DFT results

Within hybrid DFT (HSE06), RbAlC<sub>2</sub>O<sub>6</sub> in R-3, #148 is found to have an atomic volume of 12.3 A^3/atom.
La<sub>4</sub>Y<sub>2</sub>SnSiC<sub>2</sub> in I4/mmm, #139 was studied in LAK, where its atomic volume equals 27.1 A^3/atom.
InAlPAs in Pmm2 (on the lattice of InGaPAs) was studied in hybrid DFT (HSE06), where its theoretical energy band gap equals 1.63 eV.
Within DFT (r2SCAN), Ag<sub>7</sub>In intermetallic in Fm-3m, #225 is found to have a density of 10.15 g/cm³, a mean NN distance of 2.931 Å, a unit-cell parameter a of 8.289 Å and an average nearest-neighbor distance at the 12-coordinate Ag site of 2.931 Å.
Within DFT (r2SCAN), gold gallium aluminum oxide (Au<sub>2</sub>GaAlO<sub>4</sub>) in P-6m2, #187 is found to have a density of 9.947 g/cm³, a mean NN distance of 1.995 Å, a unit-cell parameter a of 2.951 Å, a length of lattice vector c of 24.56 Å and an average nearest-neighbor distance at the 2-coordinate Au site of 2.102 Å.
Within hybrid DFT (HSE06), LaGa<sub>4</sub> intermetallic in I4/mmm, #139 is found to have a density of states within about 0.2 eV of the Fermi energy of 0.304 states/eV per atom, an elastic stiffness coefficient c<sub>11</sub> of 67.44 GPa, an elastic stiffness coefficient c<sub>12</sub> of 83.60 GPa, an elastic stiffness coefficient c<sub>13</sub> of 58.32 GPa, an elastic stiffness coefficient c<sub>33</sub> of 108.9 GPa and an elastic stiffness coefficient c<sub>44</sub> of 49.40 GPa.
Within DFT (r2SCAN), Al<sub>3</sub>InS<sub>4</sub>Se<sub>2</sub> in Cm, #8 is found to have an average nearest-neighbor distance around In (CN = 4) of 2.520 Å and an average nearest-neighbor distance around Al (CN = 4) of 2.309 Å.
Within hybrid DFT (HSE06), chlorargyrite (silver chloride) (+0.8% strain applied along the [111] axis) (remark: doubtful: the pseudopotential, basis or grid may have caused an error) is found to have a theoretical energy band gap of 1.76 eV. Experiment gives unstrained AgCl (Fm-3m) a band gap of 3.2 eV (298 K).
Within HLE16, Ba<sub>2</sub>Pb<sub>2</sub>SbSe<sub>2</sub>Br in I4/mmm, #139 is found to have a hole effective mass m<sub>h</sub>* harmonically averaged over directions of 0.558 m_0.
Within PET-OMAD-S (machine-learned potential), Pt2RhAuZn2 in I4/mmm is found to have an isotropic aggregate V<sub>S</sub> of 1.810 km s⁻¹ and a Debye temperature from elastic constants of 250.5 K.
Within DFT (r2SCAN), gallium aluminum nitride (GaAlN<sub>2</sub>) in Pmn2<sub>1</sub>, #31 is found to have an atomic volume of 10.9 A^3/atom.
SrCaPt<sub>2</sub>Ga intermetallic in Imm2, #44 was studied in HSEsol (remark: without LO-TO splitting), where its maximum zone-center phonon frequency (no LO-TO splitting) equals 221 1/cm.
Within r2SCAN+rVV10+SOC, Mg<sub>3</sub>Hg<sub>5</sub>S<sub>6</sub>Se<sub>2</sub> in P3m1, #156 (remark: doubtful: the gap is so narrow that the bands may be crossed or inverted) is found to have a theoretical E<sub>g</sub>^dir of 0.041 eV.
Within DFT (PBEsol), LiC<sub>2</sub>HO<sub>2</sub> in P-1, #2 (-1.5% strain applied along the [100] axis) is found to have a frequency of the lowest Γ-point optical mode (negative values denote imaginary frequencies) of 98.79 1/cm, a direction-averaged optical dielectric constant of 2.806 and a long-wavelength index of refraction (isotropic average) of 1.675.
Pb<sub>5</sub>S<sub>3</sub>Se<sub>2</sub> in R-3m, #166 was studied in AM05, where its theoretical energy band gap equals 0.25 eV.
Within hybrid DFT (HSE06), TaNb<sub>3</sub>Au intermetallic in Cmmm, #65 is found to have a theoretical energy band gap of 0.00 eV.
Within MACE-MPA-0 (machine-learned potential), Ni3SnN in Pm-3m (+3% biaxial strain in the (111) plane, other dimensions held) (remark: without LO-TO splitting) is found to have a maximum zone-center phonon frequency (no LO-TO splitting) of 338 1/cm.
Within BEEF-vdW, cesium vanadium chloride (CsVCl<sub>6</sub>) in R-3, #148 (remark: doubtful) is found to have a hole effective mass m<sub>h</sub>* harmonically averaged over directions of 4.513 m_0.
Within r2SCAN+SOC, Pt<sub>2</sub>CuAl intermetallic in P4/mbm, #127 (fixed Pt<sub>2</sub>PdAl cell) is found to have a density of states within about 0.4 eV of the Fermi energy of 0.387 states/eV per atom.
Within hybrid DFT (HSE06), cadmium magnesium selenide (Cd<sub>4</sub>MgSe<sub>5</sub>) in I-4m2, #119 is found to have a theoretical E<sub>g</sub>^dir of 1.836 eV.
Within DFT (PBEsol), KAlSiO<sub>4</sub> in I-4, #82 ((110) biaxial strain, ε<sub>∥</sub> = +3.6%, ε<sub>⊥</sub> = 0) is found to have a static dielectric constant ε<sub>0</sub> of 7.3.
Within PBEsol+DMFT, calcium lanthanum iron carbide (Ca<sub>3</sub>LaFe<sub>4</sub>C<sub>4</sub>) in I4mm, #107 is found to have a maximum long-time d-shell magnetic moment in the paramagnetic phase of 0.186 μ_B, a maximum instantaneous local moment of a d shell of 1.698 μ_B and a mass enhancement factor of 1.174.
Ba<sub>3</sub>Sc<sub>2</sub>Cu<sub>2</sub>O<sub>5</sub>S<sub>2</sub> in I4/mmm, #139 was studied in GAM, where its theoretical E<sub>g</sub>^dir equals 2.164 eV. When it is measured, the band gap is 3.24 eV (powder, diffuse reflectance).
AuCNS in R3m, #160 was studied in DD-RSH-CAM, where its theoretical energy band gap equals 2.78 eV.